Calculated properties

| Crystal | Space group | System | Theory | Volume per atom [Å³/atom] | experiment |
|---|---|---|---|---|---|
| Ga8P7As | F-43m, no. 216 | +0.75% isotropic strain within the (111) plane | DFT (PBE) | 21.4 | - |
| Ba2SrZr3O9 | Cmmm, no. 65 | P = 5 GPa | DFT (PBEsol) | 14.1 | - |
| AlNbO4 | P-4m2 | at 6 GPa | DFT (PBE) | 9.8 | - |
| Ca5OSe4 | I4/mmm, no. 139 | P = 8 GPa | PET-OMat-S+D3(BJ) (machine-learned potential) | 20.8 | - |
| Si2CGe | P-4m2, no. 115 | - | DFT (PBE) | 15.3 | - |
| MoReSe4 | P-6m2, no. 187 | - | DFT-LDA | 19.0 | - |
| Sr2InTaO6 | P21/c | - | r2SCAN meta-GGA | 13.5 | volume 13.35 Å³/atom (diffraction) |
| FeNiBAs | Pm, no. 6 | P = 6 GPa | MACE-MPA-0 (machine-learned potential) | 10.8 | - |
| zinc germanium diarsenide (ZnGeAs2) | P-4m2, no. 115 | - | r2SCAN meta-GGA | 22.4 | ZnGeAs2 (I-42d): volume 22.40 Å³/atom (diffraction) |
| SrAl2PbO6 | R32, no. 155 | - | SevenNet-0 (machine-learned potential) | 11.0 | - |
| cubic stannic oxide | Pa-3, no. 205 | P = 8 GPa | rigid-ion Morse (force field) | 10.8 | SnO2 (P42/mnm) at ambient pressure: volume 11.91 Å³/atom (diffraction) |
| orthorhombic dibarium silicate | Pnma, no. 62 | -1.5% isotropic strain within the (010) plane | PET-OMAD-S (machine-learned potential) | 15.4 | unstrained Ba2SiO4 (Pnma): volume 15.84 Å³/atom (diffraction) |
| NiCo3Si8 | Cmmm, no. 65 | - | PET-OMat-S (machine-learned potential) | 12.8 | - |
| Sc2GaAlO6 | R3, no. 146 | - | DFT-LDA | 10.1 | - |
| zirconium orthosilicate (ZrSiO4) | I4_1/amd, no. 141 | +1.5% isotropic strain within the (001) plane | rigid-ion Morse (force field) | 11.2 | unstrained ZrSiO4 (I41/amd): volume 10.95 Å³/atom (diffraction) |
| rhombohedral elemental antimony | R-3m, no. 166 | - | PBE+D3 | 31.1 | volume 29.96 Å³/atom (4 K, diffraction) |
| GeScInSe4 | I-4m2, no. 119 | ε_[001] = -2%, uniaxial | DFT (PBEsol) | 23.1 | - |
| InBAs2 | P3m1, no. 156 | - | DFT (PBEsol) | 20.2 | - |
| GeO2 | Ima2 | - | PET-OMAD-S (machine-learned potential) | 19.2 | GeO2 (P42/mnm): volume 9.21 Å³/atom (diffraction) |
| MoFeNi2P2 | Amm2, no. 38 | -2% isotropic strain within the (001) plane | DFT (PBEsol) | 11.2 | - |
| ZrWTe8 | P422 | +1% biaxial strain in the (110) plane | PET-MAD-S 1.6 (machine-learned potential) | 31.3 | - |
| Ba3Pb3P4S16 | C2/m | - | DFT (PBEsol) | 23.9 | - |
| PbRu3O8 | C2/m, no. 12 | ε_[001] = -3%, uniaxial | DFT (PBE) | 11.8 | - |
| BaPbSn2O6 | P4/mmm, no. 123 | - | DFT (PBEsol) | 13.8 | - |